Calculated properties

Crystal	Space group	System	Functional	Remark	Result	measured
intermetallic CaAgAl4	F-43m	-	DFT (LDA)	-	computed band gap 0.00 eV	-
brownmillerite Sr2In2O5	-	+2% [001] uniaxial strain, lateral dimensions fixed	mBJ	-	computed band gap 2.72 eV	-
TeSe2	C2	-2.25% biaxial strain parallel to (010), zero out-of-plane strain	HSE06+D3(BJ)	-	computed smallest direct gap 1.343 eV	-
Cd2Si2P3Sb	C2	-	r2SCAN+rVV10	-	computed smallest direct gap 1.085 eV	-
Tl2Ga2AlSb5 (thallium gallium aluminum antimonide)	R3m	-	r2SCAN+SOC	-	formation energy -0.09 eV/atom	-
Mg2Zn2Se3Te	Pm	-	PET-OMAD-S (machine-learned potential)	-	volume 25.7 Å³/atom	-
NaLaRuH6 (sodium lanthanum ruthenium hydride)	F-43m	applied [001]–[110] shear of +6.75%	DFT-HSE06	-	computed band gap 3.67 eV	-
aluminium monoxide (AlO)	I4/mmm	-	DFT (LDA)	-	computed smallest direct gap 3.187 eV	-
ordered BaSe0.5Te0.5	R-3m	-	DFT-PBEsol	-	long-wavelength refractive index (mean over directions) 2.438	-
Al4NSb3	I-42m	+3% uniaxial strain along [110]	DFT-PBEsol	without LO-TO splitting	highest zone-center phonon frequency 553 cm-1	-
MgPd2Cu	P4/mmm	-	DFT-PBEsol	-	volume 14.1 Å³/atom	-
InGa3AsSb3	Cm	-	r2SCAN+SOC	-	volume 23.4 Å³/atom	-
Sc4InAl3N8 (scandium indium aluminum nitride)	R3m	-	PET-MAD-S 1.6 (machine-learned potential)	-	formation energy -1.58 eV/atom	-
ordered Ge0.3Si0.7	Imm2	+1% [010] uniaxial strain	Tersoff (force field)	without LO-TO splitting	highest zone-center phonon frequency 521 cm-1	Ge0.3Si0.7 (alloy, Fd-3m): highest zone-centre phonon = 499 cm⁻¹ (film, Raman)
1T-Sc2CCl2	-	-	HSE06+D3(BJ)	-	computed smallest direct gap 1.990 eV	-
SbPTeSe2	Cm	using the SbAsTeSe2 cell parameters	r2SCAN+D3(BJ)	-	lowest optical phonon at the zone centre (negative if imaginary) -118.6 cm⁻¹	-